Simulation summary

We ran DFT (PBE) on GeHfO8SiSn (space group I-4m2) and found that its calculated direct band gap is 3.014 eV. We ran SevenNet-l3i5 (machine-learned potential) on FeO7Sr3W (space group I4mm) and found that its K0 is 112 GPa. When AlGaNi6 (space group P4/mmm) (-2% (001) biaxial strain) is calculated with DFT (PBEsol), the D(E) averaged from about 0.2 eV below to about 0.2 eV above EF is 0.939 states/eV per atom, the spin polarisation in the vicinity of the Fermi level is -36.37 %, the largest local magnetic moment (spin contribution) is 0.226 μB, the ΔE vs. the undeformed cell is 6.909 meV per atom and the ⟨σ∥⟩ (tension positive) is -5.042 GPa. When unstrained BiCl2CuSe (Pnma) is measured, the band gap is 1.33 eV (powder, 300 K, diffuse reflectance). When BiCl2CuSe (space group Cmcm) (+2.4% (001) biaxial strain) is calculated with HSEsol, the calculated direct band gap is 1.633 eV.